Simulation summary

Calculations on InAl4AsSbP3 (Cm, monoclinic) with r2SCAN (remark: doubtful) yield an electron band mass of 0.35 mₑ.
With PBEsol, we obtain for ScSbO3 (R3m, rhombohedral) a harmonic average of the effective mass of holes over crystal directions of 1.668 mₑ.
Calculations on a (001) slab of TiIn (film thickness ca. 10 Å, Miller–Bravais indices {10-10} in the hexagonal parent, Ga substitution at the outermost In positions) with HSE06 yield an electronic DOS in a window of about ±0.2 eV centered on the Fermi energy of 0.408 states/eV per atom, a DOS spin polarization near E_F of 60.36 % and a largest single-site spin moment (m_max) of 1.330 Bohr magnetons.
Calculations on the (110) surface of AuCu4 (I4/m) (16.5 Å film) with LDA yield a WF of 4.52 eV.
Calculations on Bi replacing Hg (BiHg) (site 2 of 3) in Hg3Zn2Se5 (Cm, monoclinic) (1-in-9 replacement) with r2SCAN yield a calculated widest DOS gap near the Fermi level E_F of 0.593 eV and a calculated energy gap between occupied and unoccupied states of 0.000 eV.
Calculations on VIrCoAl (110) (F-43m, cubic) (thickness t = 4.2 Å) with HSE06 (remark: doubtful: it includes the strain energy of another functional's geometry) yield a surface energy σ of 2.69 J m⁻².
With HSEsol, we obtain for Ir3Ga2Al (110) (P4/mmm, tetragonal) (thickness t = 8.5 Å) a calculated energy gap of 0.00 eV.
Calculations on In replacing Al (InAl) (next to 3 Ag and 9 Al) in AgCuAl2 (P3m1, trigonal) (1-in-18 replacement) with r2SCAN yield an a of 2.868 Å, a lattice parameter c of 8.610 Å, an average bond length at the dopant site (12 nearest neighbors) of 2.888 Å and a relative variation of the volume per atom of 1.601 %.
With r²SCAN+D3(BJ), we obtain for As replacing Mo (AsMo) in ZrMo2O8 (P-3m1, trigonal) (16.7% As substitution) a M_tot per cell of 1 Bohr magnetons and a largest single-site spin moment (m_max) of 0.530 Bohr magnetons.
With LDA, we obtain for a neutral vacancy on the S sublattice (VS) (next to 2 Pt and 1 Ti) in TiSnPtS6 (Cm, monoclinic) (27-atom supercell, referenced to the pure elements) (remark: doubtful: it includes the strain energy of another functional's geometry) a defect formation energy of 2.35 eV.
Calculations on ullmannite-type IrSbS with PET-OMat-S (machine-learned potential) yield an average volume per atom of 18.9 Å^3/atom. As measured, IrSbS (Pca21) has a volume of 18.23 Å³/atom (diffraction).
Calculations on a neutral interstitial H atom (H(i)) in Zr3TiN4 (I4/mmm, tetragonal) (32-atom supercell, referenced to the pure elements) with HSE06 (remark: doubtful: it includes the strain energy of another functional's geometry) yield a defect formation energy of 1.57 eV.
With SOGGA, we obtain for a neutral Al-on-Ga antisite (AlGa) (next to 3 P and 1 Sb) in Ga4Al2P3Sb3 (Pm, monoclinic) (24-atom supercell, referenced to the pure elements) a defect formation energy of -0.16 eV.
With PBEsol+SOC, we obtain for a (001) slab of Nb2Cu (roughly 9 angstroms thick) a WF of 3.75 eV.
Calculations on a (110) film of VMnAl2 (about 12 Å thick, with Si for the outermost Al) with r2SCAN (remark: doubtful) yield an electronic DOS in a window of about ±0.2 eV centered on the Fermi energy of 0.372 states/eV per atom, a DOS spin polarization near E_F of -20.10 % and a largest single-site spin moment (m_max) of 3.317 Bohr magnetons.
Calculations on a neutral N vacancy (5-fold site) in Ca2VN3 (Cmc21) (36-atom cell) with HSE06 yield a calculated energy gap between occupied and unoccupied states of 1.661 eV, a M_tot per cell of 1 Bohr magnetons and a largest single-site spin moment (m_max) of 0.822 Bohr magnetons.
Calculations on InAl2NAs2 (010) (Cm, monoclinic) (thickness t = 5.6 Å) with HSE06 yield a VBM depth below vacuum of 5.44 eV.
Calculations on CuClI (C2/m, monoclinic) with r²SCAN+D3(BJ) yield an electronic DOS in a window of about ±0.2 eV centered on the Fermi energy of 0.480 states/eV per atom.
With PBEsol, we obtain for a (101) slab of Mn3N2 (approx. thickness 11 Å, Fe instead of the outermost Mn) (remark: doubtful) a magnetic moment of 0.71 μ_B/atom.
Calculations on Ir2Rh (001) (I4_1/amd, tetragonal) (thickness t = 22.9 Å) with optB86b-vdW yield a WF of 5.53 eV.
Calculations on Cu replacing Ni (CuNi) in MnNiN2 (I-42d, tetragonal) (1-in-8 replacement) with HSE06 (remark: doubtful: it includes the strain energy of another functional's geometry) yield a ΔE_sub of 0.53 eV.
With HSE06, we obtain for Pb2SnSeTe2 (P1, triclinic) a calculated widest DOS gap near the Fermi level E_F of 0.576 eV and a calculated energy gap between occupied and unoccupied states of 0.576 eV.
With HSE06, we obtain for a neutral vacancy on the Sn sublattice (VSn) (next to 2 Au, 3 Cu, 1 In and 3 Sn) in Au2Cu3InSn6 (Cm, monoclinic) (calculated in a cell of 36 atoms) an electronic DOS in a window of about ±0.4 eV centered on the Fermi energy of 0.323 states/eV per atom.
With PBEsol, we obtain for Lu replacing Sr (LuSr) in monoclinic Sr2CaWO6 (1-in-8 replacement) a calculated widest DOS gap near the Fermi level E_F of 3.265 eV and a calculated energy gap between occupied and unoccupied states of 0.000 eV. As measured, undoped Sr2CaWO6 (P21/c) has a band gap of 3.6 eV (powder, diffuse reflectance).
With HISS, we obtain for a neutral vacancy on the Se sublattice (VSe) (site 1 of 4) in a sheet of Mo3S2Se4 (calculated in a cell of 27 atoms) (remark: doubtful) a VBM depth below vacuum of 5.94 eV.
With HSEsol+SOC, we obtain for Au3Ag4In2 (100) (C2/m, monoclinic) (thickness t = 8.8 Å) (remark: doubtful: it includes the strain energy of another functional's geometry) a surface energy σ of 1.10 J m⁻².
Calculations on the (100) surface of AgInS2 (Pmn21) (10.3 Å film) with BEEF-vdW yield a CBM depth below vacuum of 4.93 eV.
Calculations on Cd replacing Ag (CdAg) in Zr3Ag (Pm-3n, cubic) (1-in-8 replacement) with LDA yield an electronic DOS in a window of about ±0.4 eV centered on the Fermi energy of 1.153 states/eV per atom.
Calculations on the (11-20) surface of RbNaHg2Br6 (R-3) (14.2 Å film) with PBEsol+D3 (remark: doubtful: the cells may differ in a second way, such as a distortion that only some of them made, so their differences needn't come from the stated change) yield a VBM depth below vacuum of 6.79 eV.
Calculations on a neutral Ta vacancy (next to 3 Mo and 11 Ta) in Ta7Mo (R-3m) (32-atom cell) with GAM yield an electronic DOS in a window of about ±0.4 eV centered on the Fermi energy of 1.189 states/eV per atom.
With HISS, we obtain for La2AuGa7 (P-4m2, tetragonal) an electronic DOS in a window of about ±0.4 eV centered on the Fermi energy of 0.204 states/eV per atom.
With SOGGA, we obtain for a neutral I-on-Te antisite (ITe) in K2TeBr4I2 (C2/m, monoclinic) (36-atom supercell, referenced to the pure elements) (remark: doubtful: it includes the strain energy of another functional's geometry) a defect formation energy of 2.14 eV.